Q: What does r2SCAN give for scheelite-type CeVO₄?
A: The shear modulus G is 51 GPa and the tensile modulus is 135 GPa.

Task: estimate the r2SCAN result for NaCaZn₂Ge₂ (space group P3̄m1).
Answer: formation energy -0.35 eV atom⁻¹

Q: What does PBE give for TiNb₂Ga (space group P4₂/mmc)?
A: The B0 is 149 GPa.

Task: estimate the r2SCAN+rVV10 result for NaBiPd₂F₈ (space group I422).
Answer: shear modulus G 29 GPa and tensile modulus 77 GPa

Q: What does rev-vdW-DF2 give for ScIBr2 (space group C2/m)?
A: The total magnetic moment per atom is 0.00 Bohr magnetons per atom.

Q: What does r2SCAN give for Sc₃TiFe₂Si₄ (space group Cm)?
A: The mass density is 4.27 g/cm3, the formation energy with respect to competing phases is 59 meV/atom, the E_coh per atom is 5.15 eV atom⁻¹ and the N(EF) is 0.44 per eV per atom.

Q: What does HSE06 give for K₂Li₂GeS₄ (space group P2/c)?
A: The V/N is 23.1 Å^3/atom.

Task: estimate the r2SCAN result for LiNi3AlO5 (space group Cm).
Answer: shear modulus G 109 GPa and tensile modulus 274 GPa

Q: What does PBE give for PbCl₄ (space group P6̄m2)?
A: The V/N is 37.1 Å^3/atom.
Experimentally, PbCl4 (C2/c) has a volume of 30.40 Å³/atom (150 K, diffraction).

Q: What does PBE give for Li₂SrAs₂ (space group I4/mmm)?
A: The calculated Eg is 0.00 eV.

Task: estimate the r2SCAN+rVV10 result for Si9O16(OH)4 (space group I-4).
Answer: total magnetic moment per atom 0.00 Bohr magnetons per atom

Task: estimate the r2SCAN+rVV10 result for NaScRhAs (space group F4̄3m).
Answer: formation energy -0.63 eV atom⁻¹

Q: What does r2SCAN give for ScMg₂H₇ (space group I4/mmm)?
A: The total magnetic moment per atom is 0.00 Bohr magnetons per atom.

Task: estimate the PBE result for ZrWFe (space group Cmcm).
Answer: B0 183 GPa

Q: What does r2SCAN+U give for Zn₂VO₄ (space group Imma)?
A: The formation energy is -2.02 eV atom⁻¹.

Q: What does G0W0 with the Bethe-Salpeter equation (from r2SCAN) give for Rb₂ZrBr₆ (space group Fm3̄m)?
A: The calculated optical bandgap at the G0W0/BSE level is 3.79 eV, the lowest direct exciton energy (G0W0+BSE) is 3.79 eV and the calculated Eb of the optical-gap exciton is 1.30 eV.

Q: What does PBE give for BaB₈C (space group P4/mmm)?
A: The formation energy is -0.25 eV atom⁻¹.

Task: estimate the r2SCAN result for Cu₂MnF₆ (space group P2₁/c).
Answer: maximum spin polarization of the current over all directions 0.0 %, maximal altermagnetic spin-splitting energy 0.00 eV, mean altermagnetic band splitting 0.000 eV and E(lowest non-altermagnetic order) − E(lowest altermagnetic order) -4.6 meV per magnetic atom

Q: What does HSE06 give for Pb4SiO4Br4 (space group P21/c)?
A: The calculated Eg^dir is 4.05 eV.

Q: What does PBEsol, at 300 K with vibrations give for Ba₂CoNbO₆ (space group Fm3̄m)?
A: The V(300 K) from PBEsol including phonons is 12.42 Å^3/atom.

Task: estimate the PBE result for Te (space group Cmcm).
Answer: V/N 38.5 Å^3/atom
In the lab, Te (P3121) shows a volume of 33.99 Å³/atom (diffraction).

Q: What does PBE give for K2Se3 (space group Cmc21)?
A: The total magnetic moment per atom is 0.00 Bohr magnetons per atom.

Q: What does r2SCAN give for MgRh₂H₅ (space group I4mm)?
A: The formation energy is -0.12 eV atom⁻¹.

Task: estimate the r2SCAN+rVV10 result for BiInSe2S (space group Pnma).
Answer: V/N 26.6 Å^3/atom